DFT results

When Zr4Pt2CN [No. 164] is calculated with HSE (remark: without LO-TO splitting), the ω_max(Γ) is 512 cm-1. We ran r²SCAN on LiLuC [No. 216] and found that its crystal density is 7.632 g/cm^3, its avg. NN distance r_NN is 2.393 Å, its lattice parameter a is 5.526 Å and its mean bond length between the Lu site and its 4 nearest neighbours is 2.393 Å. When Si2N2O [Cmc21] is calculated with HSE, the calculated E_g is 6.58 eV. We ran GGA-PBEsol on PtCuAl2 [No. 67] and found that its calculated E_g is 0.00 eV. We ran r²SCAN on WZnAl2 [No. 119] ((001) biaxial strain, ε_∥ = +2%, ε_⊥ = 0) and found that its DOS near E_F (about ±0.2 eV) is 0.129 states/eV per atom, its strain energy E_s is 14.18 meV atom⁻¹ and its direction-averaged in-plane stress σ_ip (positive for tension) is 7.457 GPa. We ran GGA-PBEsol on V2CoC [R3m] and found that its magnetization M is 0.09 μ_B/atom. When mercury(II) molybdate (HgMoO4) [No. 15] ((100) biaxial strain, ε = +2.4%) is calculated with HSE, the calculated E_g is 3.67 eV. In experiments on BeO (P63mc), the volume is 6.90 Å³/atom (diffraction). We ran GGA-PBEsol on BeO [F-43m] and found that its volume is 6.9 A^3/atom.